rhombohedral HgPbNa2Cl6 (R3, No. 146), -0.75% uniaxial strain along [1-100]; DFT-PBEsol; static dielectric constant 12.4
monoclinic Ir3Na3Se5S (Cm, No. 8); DFT (LDA) (remark: doubtful: it includes the strain energy of another functional's geometry); formation energy -0.61 eV/atom
MoSeTe (P-3m1); rev-vdW-DF2; volume 23.5 Å³/atom
hexagonal VZrHfN3 (P63mc, No. 186); PET-OMat-S (machine-learned potential); formation energy -1.43 eV/atom
monoclinic Bi2SnIn2 (C2/m, No. 12), +0.5% biaxial strain in the (100) plane; DFT-PBEsol; lowest optical phonon at the zone centre (negative if imaginary) 20.54 cm⁻¹
tetragonal Pt5ZrSb (P4/mmm, No. 123); DFT-PBEsol; density of states within about 0.2 eV of the Fermi level 0.498 states/eV per atom; shear modulus (Hill average) 56.37 GPa; Young's modulus (Hill average) 154.4 GPa; elastic constant C11 266.1 GPa; elastic constant C12 179.5 GPa; elastic constant C13 154.6 GPa
hexagonal Li2Sr2PBi (P-6m2, No. 187); DFT-PBEsol (remark: without LO-TO splitting); highest zone-center phonon 428 cm-1
monoclinic BiSBr (P21/m, No. 11), -1.6% biaxial strain in the (100) plane; MACE-MPA-0+D3(BJ) (machine-learned potential) (remark: without LO-TO splitting); highest zone-center phonon 272 cm-1 [measured: BiSBr (Pnma): highest zone-centre phonon 287 cm⁻¹ (at room temperature, by Raman spectroscopy, on crystals)]
Hf2NbRh6Zn3 (Immm); PET-OMat-S (machine-learned potential); bulk modulus 185 GPa
trigonal Nb2YK2CsO8 (P-3m1, No. 164); DFT-PBEsol; elastic constant C44 20.04 GPa; highest zone-centre vibration of the computed cell 878.6 cm⁻¹; Poisson's ratio (Hill average) 0.249; longitudinal speed of sound in a polycrystal 4.446 km/s; transverse speed of sound in a polycrystal 2.571 km/s; elastic Debye temperature 323.1 K
KSnSb (P3m1); PBEsol on HSE06 bands with spin–orbit coupling; electron mobility at 300 K (mean over directions) 1603 cm²/(V s); electron mobility at 300 K (in the basal plane) 1857 cm²/(V s); electron mobility at 300 K (along c) 1096 cm²/(V s); hole mobility at 300 K (mean over directions) 296.2 cm²/(V s); hole mobility at 300 K (in the basal plane) 186.0 cm²/(V s); hole mobility at 300 K (along c) 516.4 cm²/(V s)
monoclinic ordered Sn0.25Ge0.75S (Pm, No. 6), -1.2% biaxial strain in the (001) plane; r2SCAN+rVV10; volume 21.5 Å³/atom
orthorhombic Mg2BaSeS2 (Immm, No. 71), +3% uniaxial strain along [001], other dimensions held; DFT-PBEsol; calculated smallest direct gap 1.650 eV
triclinic SnGaCa2Ba2 (P-1, No. 2); DFT-PBEsol; volume 35.5 Å³/atom
rhombohedral SnIn2ZnO6 (R3, No. 146), +2.4% uniaxial strain along [0001]; DFT-r2SCAN; lowest optical phonon at the zone centre (negative if imaginary) 103.5 cm⁻¹; mean electronic relative permittivity 4.375; long-wavelength refractive index (mean over directions) 2.091
tetragonal Ag2ZrSr (P4/mmm, No. 123); DFT-PBEsol; density of states within about 0.2 eV of the Fermi level 1.025 states/eV per atom; mean Fermi velocity 2.820 10⁵ m/s; shear modulus (Hill average) 19.52 GPa; Young's modulus (Hill average) 53.03 GPa; elastic constant C11 70.46 GPa; elastic constant C12 61.30 GPa
Ga6NPSb4 (Pmm2); DFT (LDA) (remark: doubtful: it includes the strain energy of another functional's geometry); formation energy -0.11 eV/atom
orthorhombic PtZrSi (Pnma, No. 62); PET-OMAD-S (machine-learned potential) (remark: without LO-TO splitting); highest zone-center phonon 371 cm-1
SnSe (P3m1), +2.4% biaxial strain in the (0001) plane, other dimensions held; r2SCAN+rVV10; calculated band gap 0.30 eV [measured: unstrained SnSe (Pnma): band gap 0.9 eV (indirect)]
orthorhombic Pd3CoSi8 (Cmmm, No. 65); PET-OMat-S (machine-learned potential) (remark: without LO-TO splitting); highest zone-center phonon 342 cm-1
orthorhombic SnBaF4 (Amm2, No. 38); SG4; static dielectric constant 11.2
trigonal BGa2As2Sb (P3m1, No. 156); DFT-PBEsol; volume 21.0 Å³/atom
orthorhombic HfZnO3 (Pnma, No. 62); DFT-PBEsol; calculated band gap 2.91 eV
trigonal ordered In0.5Ga0.5As (P3m1, No. 156); DFT-r2SCAN; lowest optical phonon at the zone centre (negative if imaginary) 49.23 cm⁻¹; mean lattice thermal conductivity at 300 K 17.83 W/(m K); lattice thermal conductivity across the c axis at 300 K 18.77 W/(m K); lattice thermal conductivity along the c axis at 300 K 15.96 W/(m K); mean lattice thermal conductivity at 300 K with a single isotope of each element 17.96 W/(m K) [measured: In0.5Ga0.5As (alloy, F-43m): thermal conductivity 0.05 W/(cm K) (polycrystal, lattice part, minimum of the alloy series)]
orthorhombic Rb3KCl4F4 (Amm2, No. 38); DD-r2SCANH; calculated band gap 6.87 eV
cubic Al4NbEr (F-43m, No. 216); MACE-MPA-0 (machine-learned potential) (remark: without LO-TO splitting); highest zone-center phonon 435 cm-1
tetragonal ordered Mg0.25Zn0.75S (P-4m2, No. 115); PBEsol0; calculated band gap 4.10 eV [measured: Mg0.25Zn0.75S (alloy, P63mc): band gap 3.95 eV (film, 300 K, optical transmission)]
Rb2LiGaF6 (Fm-3m); DD-r2SCANH; calculated smallest direct gap 12.57 eV
tetragonal Mg4KPAs2 (P4/mmm, No. 123); DFT-PBEsol; elastic constant C13 8.31 GPa; elastic constant C33 42.72 GPa; elastic constant C44 2.33 GPa; Poisson's ratio (Hill average) 0.314
cubic W2VTi (F-43m, No. 216); PET-OMAD-S (machine-learned potential) (remark: without LO-TO splitting); highest zone-center phonon 281 cm-1
InGaAlN3 (Cmc21); PBE0; calculated smallest direct gap 3.303 eV
tetragonal Co4Ge (I4/m, No. 87); DFT-r2SCAN; magnetic moment 1.33 μB/atom